crystal; symmetry; case; theory; remark; result; experimental value
GaAl3Bi4; P-4m2; -; r2SCAN; -; "theoretical density 6.345 g/cc; mean nearest-neighbour distance 2.757 Å; cell parameter a 4.514 Å; c lattice constant 12.67 Å; average of the 4 shortest interatomic distances from the Bi site 2.757 Å"; -
B11 AgTi; -; -; EAM (force field); -; cell volume per atom 17.7 Å³/atom; AgTi (P4/mmm): volume = 17.17 Å³/atom (diffraction)
Sr3Ti2HfO9; P-3m1; -; MACE-MPA-0 (machine-learned potential); without LO-TO splitting; highest-frequency Γ mode without LO–TO splitting 827 cm⁻¹; -
Ba2PtAu; Amm2; keeping the Ca2PtAu lattice; r2SCAN; -; minimum optical phonon frequency ω_min at the Γ point (imaginary modes negative) 58.08 cm⁻¹; -